{"compound": "monoclinic Y8Te3", "space_group": "C2/m", "method": "PET-OMAD-S (machine-learned potential)", "atomic volume [Å^3/atom]": 29}
{"compound": "hexagonal Sn3AuPd5", "space_group": "P63/mcm", "system": "at p = 2.5 GPa", "method": "PET-OMAD-S (machine-learned potential)", "atomic volume [Å^3/atom]": 17}
{"compound": "VMo3S7Se", "space_group": "P3m1", "method": "HSE06+D3(BJ)", "atomic volume [Å^3/atom]": 17}
{"compound": "orthorhombic Y4CaSrO8", "space_group": "Amm2", "system": "+2.4% (001) biaxial strain", "method": "PBEsol", "atomic volume [Å^3/atom]": 15}
{"compound": "monoclinic HgMn2MgSTe3", "space_group": "Pm", "method": "PBEsol", "remark": "not the ground state", "atomic volume [Å^3/atom]": 29}
{"compound": "PbTe", "space_group": "Pm-3m", "observed": "PbTe (Fm-3m): volume = 33.61 Å³/atom (298 K, diffraction)", "method": "GFN1-xTB (tight binding)", "atomic volume [Å^3/atom]": 25}
{"compound": "CaAu4P2", "space_group": "R-3m", "method": "r²SCAN", "atomic volume [Å^3/atom]": 19}
{"compound": "tetragonal RuTa8", "space_group": "I4/mmm", "system": "-1.5% (100) biaxial strain", "method": "r²SCAN", "atomic volume [Å^3/atom]": 17}
{"compound": "51R-SiC", "space_group": "R3m", "observed": "volume = 10.34 Å³/atom (51-layer polytype, diffraction)", "method": "non-SCC DFTB (tight binding)", "atomic volume [Å^3/atom]": 11}
{"compound": "SrSiO3", "space_group": "Pm-3m", "system": "-1% biaxial strain in the (001) plane", "observed": "unstrained SrSiO3 (C2/c): volume = 14.92 Å³/atom (293 K, diffraction)", "method": "PBEsol", "atomic volume [Å^3/atom]": 10}
{"compound": "triclinic Cd4Mg2Se5S", "space_group": "P1", "method": "PBEsol", "atomic volume [Å^3/atom]": 27}
{"compound": "CH7In3O", "space_group": "P-1", "method": "rVV10", "atomic volume [Å^3/atom]": 16}
{"compound": "tetragonal MoV8", "space_group": "I4/mmm", "method": "r²SCAN", "atomic volume [Å^3/atom]": 14}
{"compound": "tetragonal Cu5Ru3Nb8", "space_group": "P4mm", "method": "HSE06", "atomic volume [Å^3/atom]": 15}
{"compound": "Hf3Ta2VN6", "space_group": "P3m1", "method": "SevenNet-l3i5 (machine-learned potential)", "atomic volume [Å^3/atom]": 11}
{"compound": "monoclinic CdAg2Cl4", "space_group": "C2/m", "method": "MACE-MPA-0 (machine-learned potential)", "atomic volume [Å^3/atom]": 27}
{"compound": "rhombohedral Ga3InBP5", "space_group": "R3m", "method": "HSE06", "atomic volume [Å^3/atom]": 20}
{"compound": "Sc4ZrLi5", "space_group": "P4/mmm", "method": "HSE12s", "atomic volume [Å^3/atom]": 21}
{"compound": "tetragonal WHf4N4", "space_group": "I4/m", "method": "MACE-MPA-0 (machine-learned potential)", "atomic volume [Å^3/atom]": 12}
{"compound": "Hf2ZrCo9", "space_group": "R-3m", "method": "PET-OMat-S (machine-learned potential)", "atomic volume [Å^3/atom]": 13}
{"compound": "orthorhombic CuLaCa2Se4", "space_group": "Cmmm", "method": "PBEsol", "atomic volume [Å^3/atom]": 24}
{"compound": "tetragonal PbRuLa", "space_group": "P4/nmm", "method": "AM05", "atomic volume [Å^3/atom]": 25}
{"compound": "Sc2Ga3", "space_group": "Immm", "system": "+1.5% biaxial strain in the (100) plane", "method": "r²SCAN", "atomic volume [Å^3/atom]": 19}
{"compound": "triclinic Cu2B2SSe3", "space_group": "P1", "system": "C2-ordered, unlike-pair fraction 50%", "method": "PBEsol", "remark": "doubtful: it relaxed to a cell whose proportions differ from the given one's by over 8%", "atomic volume [Å^3/atom]": 16}
{"compound": "orthorhombic In2AlSc3F14", "space_group": "Imm2", "method": "PET-MAD-S 1.6 (machine-learned potential)", "atomic volume [Å^3/atom]": 14}
{"compound": "C2H6Br5SeTa", "space_group": "Cmc21", "system": "at 4 GPa", "method": "SCAN+rVV10", "atomic volume [Å^3/atom]": 16}
{"compound": "trigonal Zn3Pd2", "space_group": "P-3m1", "system": "+1% (0001) biaxial strain", "method": "TM", "atomic volume [Å^3/atom]": 16}
{"compound": "HfNiGa2", "space_group": "Cmcm", "observed": "HfNiGa2 (I4mm): volume = 15.16 Å³/atom (diffraction)", "method": "HSE06", "atomic volume [Å^3/atom]": 15}
{"compound": "trigonal AuNiBa6", "space_group": "P-31c", "method": "HSE06", "atomic volume [Å^3/atom]": 52}
{"compound": "orthorhombic NbV", "space_group": "Pmm2", "method": "BEEF-vdW", "atomic volume [Å^3/atom]": 16}
{"compound": "V2Cr3Ru", "space_group": "R-3m", "method": "r²SCAN", "atomic volume [Å^3/atom]": 13}
{"compound": "delafossite InAgO2", "observed": "volume = 14.63 Å³/atom (diffraction)", "method": "LDA", "atomic volume [Å^3/atom]": 14}